Simulation summary

At the MACE-MPA-0 (machine-learned potential) level, FeCoPt2 [I-4m2] shows an elastic stiffness c44 of 123.3 GPa, a Poisson's ratio ν_H in the Hill approximation of 0.326, a polycrystalline longitudinal sound velocity of 4.710 km s⁻¹, a transverse sound velocity v_t of the polycrystalline aggregate of 2.394 km s⁻¹ and a Debye characteristic temperature from elastic data of 332.8 K.
According to PET-MAD-S 1.6 (machine-learned potential), Ti2Al3C4 [P63/mmc] has an elastic stiffness c44 of 160.3 GPa, a Poisson's ratio ν_H in the Hill approximation of 0.174, a polycrystalline longitudinal sound velocity of 9.776 km s⁻¹, a transverse sound velocity v_t of the polycrystalline aggregate of 6.139 km s⁻¹ and a Debye characteristic temperature from elastic data of 910.9 K.
According to PET-MAD-S 1.6 (machine-learned potential), CsSrBrCl2 [P4/mmm] has an elastic stiffness c44 of 5.89 GPa.
At the DFT-PBE level, HfNiSi [F-43m] shows an elastic stiffness c44 of 88.56 GPa, a Poisson's ratio ν_H in the Hill approximation of 0.262, a polycrystalline longitudinal sound velocity of 5.457 km s⁻¹, a transverse sound velocity v_t of the polycrystalline aggregate of 3.100 km s⁻¹ and a Debye characteristic temperature from elastic data of 406.2 K.
At the MACE-MPA-0 (machine-learned potential) level, Ca2AuScO4 [P4/mmm] shows an elastic stiffness c44 of 6.28 GPa.
According to SevenNet-l3i5 (machine-learned potential), Cd4CCl4 [I4/mmm] has an elastic stiffness c44 of 6.35 GPa and a Poisson's ratio ν_H in the Hill approximation of 0.423.
At the DFT-PBEsol level, O3-KCrS2 shows an elastic stiffness c44 of 36.89 GPa, a highest spin magnetic moment among all atomic sites of 2.706 Bohr magnetons, a Poisson's ratio ν_H in the Hill approximation of 0.248, a polycrystalline longitudinal sound velocity of 5.834 km s⁻¹, a transverse sound velocity v_t of the polycrystalline aggregate of 3.376 km s⁻¹ and a Debye characteristic temperature from elastic data of 413.6 K. In the lab, KCrS2 (R-3m) shows an ordered moment of 3.04 μB (for Cr, by neutron scattering).
According to SevenNet-l3i5 (machine-learned potential), In3AlN4 [P3m1] has an elastic stiffness c44 of 49.90 GPa, a Poisson's ratio ν_H in the Hill approximation of 0.318, a calculated Vickers hardness (empirical relation) of 8.718 GPa, a polycrystalline longitudinal sound velocity of 5.981 km s⁻¹, a transverse sound velocity v_t of the polycrystalline aggregate of 3.092 km s⁻¹ and a Debye characteristic temperature from elastic data of 420.8 K.
At the MACE-MPA-0+D3(BJ) (machine-learned potential) level, Cs2BaPbCl6 [P4/mmm] shows an elastic stiffness c44 of 4.16 GPa.
According to PET-MAD-S 1.6+D3(BJ) (machine-learned potential), AlBNAs [P-6m2] (remark: doubtful: it relaxed to a cell whose proportions differ from the given one's by over 8%) has an elastic stiffness c44 of 4.08 GPa and a Poisson's ratio ν_H in the Hill approximation of 0.261.
At the MACE-MPA-0 (machine-learned potential) level, Ga4P2AsSb [R3m] (using the In4P2AsSb cell parameters) shows an elastic stiffness c44 of 22.69 GPa, a Poisson's ratio ν_H in the Hill approximation of 0.013, a polycrystalline longitudinal sound velocity of 3.530 km s⁻¹, a transverse sound velocity v_t of the polycrystalline aggregate of 2.479 km s⁻¹ and a Debye characteristic temperature from elastic data of 259.0 K.
At the PET-OMAD-S+D3(BJ) (machine-learned potential) level, NaCaP [P-62m] shows an elastic stiffness c44 of 39.38 GPa, a Poisson's ratio ν_H in the Hill approximation of 0.199, a polycrystalline longitudinal sound velocity of 6.275 km s⁻¹, a transverse sound velocity v_t of the polycrystalline aggregate of 3.847 km s⁻¹ and a Debye characteristic temperature from elastic data of 458.3 K.
At the PET-OMat-S (machine-learned potential) level, Mn3Ru3AsP2 [P-6] shows an elastic stiffness c44 of 78.91 GPa, a Poisson's ratio ν_H in the Hill approximation of 0.307, a polycrystalline longitudinal sound velocity of 5.775 km s⁻¹, a transverse sound velocity v_t of the polycrystalline aggregate of 3.045 km s⁻¹ and a Debye characteristic temperature from elastic data of 424.5 K.
At the DFT-PBE level, ScGaN2 [P4/mmm] (at 6 GPa) shows an elastic stiffness c44 of 154.1 GPa.
At the PET-OMat-S (machine-learned potential) level, AgCuAl3 [P3m1] shows an elastic stiffness c44 of 20.85 GPa, a Poisson's ratio ν_H in the Hill approximation of 0.391, a polycrystalline longitudinal sound velocity of 4.785 km s⁻¹, a transverse sound velocity v_t of the polycrystalline aggregate of 2.024 km s⁻¹ and a Debye characteristic temperature from elastic data of 267.3 K.
According to SevenNet-l3i5 (machine-learned potential), MnNi3N [P4/mmm] has an elastic stiffness c44 of 38.92 GPa.
According to DFT-PBEsol, rock-salt ZrC [Fm-3m] has an elastic stiffness c44 of 154.2 GPa, a Poisson's ratio ν_H in the Hill approximation of 0.211, a polycrystalline longitudinal sound velocity of 8.297 km s⁻¹, a transverse sound velocity v_t of the polycrystalline aggregate of 5.024 km s⁻¹ and a Debye characteristic temperature from elastic data of 707.8 K. In experiments on it, the C44 is 160 GPa (rock salt (B1)), the Poisson's ratio is 0.2 (single crystal, 298 K), the longitudinal speed of sound is 8.24 km/s (298 K) and the Debye temperature is 617 K (NaCl type, 298 K, diffraction, X-ray Debye-Waller factors).
At the MACE-MPA-0 (machine-learned potential) level, Al2NiAg [R3m] shows an elastic stiffness c44 of 35.40 GPa, a Poisson's ratio ν_H in the Hill approximation of 0.350, a polycrystalline longitudinal sound velocity of 4.947 km s⁻¹, a transverse sound velocity v_t of the polycrystalline aggregate of 2.374 km s⁻¹ and a Debye characteristic temperature from elastic data of 321.9 K.
According to MACE-MPA-0 (machine-learned potential), Zn4S3Te [P3m1] has an elastic stiffness c44 of 19.60 GPa, a Poisson's ratio ν_H in the Hill approximation of 0.317, a polycrystalline longitudinal sound velocity of 4.421 km s⁻¹, a transverse sound velocity v_t of the polycrystalline aggregate of 2.290 km s⁻¹ and a Debye characteristic temperature from elastic data of 271.0 K.
At the DFT (LDA) level, In2NP [P-4m2] shows an elastic stiffness c44 of 45.72 GPa, a Poisson's ratio ν_H in the Hill approximation of 0.330, a calculated Vickers hardness (empirical relation) of 5.651 GPa, a polycrystalline longitudinal sound velocity of 5.040 km s⁻¹, a transverse sound velocity v_t of the polycrystalline aggregate of 2.541 km s⁻¹ and a Debye characteristic temperature from elastic data of 314.2 K.
At the MACE-MPA-0 (machine-learned potential) level, In2BP3 [P3m1] shows an elastic stiffness c44 of 21.79 GPa, a Poisson's ratio ν_H in the Hill approximation of 0.374, a calculated Vickers hardness (empirical relation) of 2.926 GPa, a polycrystalline longitudinal sound velocity of 4.757 km s⁻¹, a transverse sound velocity v_t of the polycrystalline aggregate of 2.131 km s⁻¹ and a Debye characteristic temperature from elastic data of 256.9 K.
At the PET-OMAD-S (machine-learned potential) level, CaMg2As2 [P-3m1] shows an elastic stiffness c44 of 40.14 GPa, a Poisson's ratio ν_H in the Hill approximation of 0.212, a polycrystalline longitudinal sound velocity of 5.341 km s⁻¹, a transverse sound velocity v_t of the polycrystalline aggregate of 3.228 km s⁻¹ and a Debye characteristic temperature from elastic data of 374.1 K.
According to PBE+D3(BJ), SbInSe2Te [R3m] has an elastic stiffness c44 of 9.42 GPa and a Poisson's ratio ν_H in the Hill approximation of 0.331.
At the PET-OMAD-S (machine-learned potential) level, Ga2Al3P4As [R3m] shows an elastic stiffness c44 of 35.97 GPa.